DFT results

Task: estimate the DFT (PBEsol) result for In2GaAsSb2 (Imm2) (remark: without LO-TO splitting).
Answer: ω_max(Γ) 220 cm^-1

Task: estimate the PET-OMat-S (machine-learned potential) result for SnPdTe₂S₂ (P2/m) (remark: without LO-TO splitting).
Answer: ω_max(Γ) 281 cm^-1

Q: What does DFT-LDA give for In₂SeS (R3m) (remark: without LO-TO splitting)?
A: The ω_max(Γ) is 273 cm^-1.

Q: What does DFT (PBE) give for 2H-Ge (+3.6% biaxial strain parallel to (101̄0), zero out-of-plane strain) (remark: without LO-TO splitting)?
A: The ω_max(Γ) is 259 cm^-1.
In experiments on unstrained Ge (4-layer polytype, P63/mmc), the highest zone-centre phonon is 299 cm⁻¹ (powder, Raman).

Q: What does Stillinger-Weber (force field) give for Cd₇S₆Se (R3m) (remark: without LO-TO splitting)?
A: The ω_max(Γ) is 380 cm^-1.

Q: What does MACE-MPA-0 (machine-learned potential) give for LuNbO₄ (P4̄m2) (remark: without LO-TO splitting)?
A: The ω_max(Γ) is 629 cm^-1.

Task: estimate the DFT (PBEsol) result for InLa (Pm3̄m) (at the lattice parameters of ThLa) (remark: without LO-TO splitting).
Answer: ω_max(Γ) 88 cm^-1

Task: estimate the EAM (force field) result for Pt₃NiAl₄ (R3) (+1% biaxial strain parallel to (0001), zero out-of-plane strain) (remark: without LO-TO splitting).
Answer: ω_max(Γ) 310 cm^-1

Q: What does MACE-MPA-0 (machine-learned potential) give for BaCaZr₂O₆ (I4̄2m) (remark: without LO-TO splitting)?
A: The ω_max(Γ) is 745 cm^-1.

Task: estimate the DFT (PBEsol) result for LaScSi (I4/mmm) (at the lattice parameters of LaScGe) (remark: without LO-TO splitting).
Answer: ω_max(Γ) 256 cm^-1

Task: estimate the PET-OMat-S (machine-learned potential) result for CaCdSn₂ (P4/mmm) (under biaxial strain of +2.4% in the (001) plane) (remark: without LO-TO splitting).
Answer: ω_max(Γ) 182 cm^-1

Task: estimate the MACE-MPA-0 (machine-learned potential) result for BaMnPbAs (Imm2) (remark: without LO-TO splitting).
Answer: ω_max(Γ) 189 cm^-1